Simulation summary

## Mg₈Pd₂Sn₃(100) surface [Cmmm, No. 65], 8.7 Å film
r2SCAN+rVV10 results
work function: 4.03 eV

## 4Hb-TaS₂, sheet, 2 layers
rVV10 results
remark: doubtful
work function: 6.04 eV
experiment: TaS2 (P-3m1): work function 5.2 eV

## Zr₃Fe(100) surface [Cmcm, No. 63], 8.1 Å film
DFT-r2SCAN results
work function: 3.25 eV

## Ti5V7 [P-3m1], (10-10) surface, 4.3 Å film
DFT-HSE06 results
work function: 4.02 eV

## Hf₂Ga₅(100) surface [P4/mbm, No. 127], 14.0 Å film
DFT (LDA) results
work function: 4.21 eV

## Mg₂Au₂Ag(101) surface [P4/mbm, No. 127], 11.9 Å film
r2SCAN+SOC results
work function: 3.79 eV

## Mg₂Y₃Sc(101) surface [P4/mmm, No. 123], 13.9 Å film
DFT-HSE06 results
remark: doubtful: the cells may differ in a second way, such as a distortion that only some of them made, so their differences needn't come from the stated change
work function: 3.24 eV

## Rh₄NiZn(010) surface [C2/m, No. 12], 11.8 Å film
r2SCAN+rVV10 results
work function: 4.33 eV

## Nb₃Si₂(100) surface [P4/mbm, No. 127], 6.7 Å film
DFT-r2SCAN results
work function: 4.27 eV

## Ag₄Zn₅, (100) film, about 8 Å thick ({110} on the underlying cubic axes), with Au for the outermost Ag
optPBE-vdW results
work function: 4.47 eV

## Ti₂Ge(101) surface [I4/mcm, No. 140], 15.6 Å film
HISS results
work function: 3.58 eV

## Rb₄PtAs₂(11-20) surface [R-3m, No. 166], 8.7 Å film
AM05 results
work function: 1.75 eV

## NbPd2 [I4/mmm], (110) surface, 4.7 Å film
r2SCAN+rVV10 results
work function: 4.65 eV

## CaMgAuAl [C2/m], (001) surface, 15.1 Å film
DFT-r2SCAN results
work function: 3.31 eV

## Ag₇Cu₃(110) surface [P4mm, No. 99], 4.0 Å film
optPBE-vdW results
work function: 4.55 eV

## Mg₂PdAl(11-20) surface [P6₃/mmc, No. 194], 10.9 Å film
vdW-DF-C09 results
work function: 3.90 eV

## MgPd₂As, (001) film, about 8 Å thick (on the ordered crystal's own axes), with In for the outermost Mg
DFT-r2SCAN results
work function: 4.68 eV

## OsOCl2 [Immm], sheet, 3 layers
BEEF-vdW results
remark: doubtful
work function: 5.34 eV

## HfPd₂Sn, (110) film, about 9 Å thick, with Zr for the outermost Hf
DFT (LDA) results
work function: 4.32 eV

## InAl₈(100) surface [I4/mmm, No. 139], 8.8 Å film
DFT (LDA) results
work function: 3.96 eV

## FeB₄(10-10) surface [P6₃/mmc, No. 194], 7.4 Å film
DFT-HSE06 results
remark: doubtful
work function: 4.96 eV

## Pd₅Te(010) surface [C2/m, No. 12], 11.9 Å film
r2SCAN+SOC results
work function: 4.48 eV

## Hf₂PtAu(001) surface [P2₁/m, No. 11], 12.6 Å film
DFT (LDA) results
work function: 2.99 eV

## Ni₃Si(311) surface [Pm-3m, No. 221], 6.3 Å film
DFT (LDA) results
work function: 4.93 eV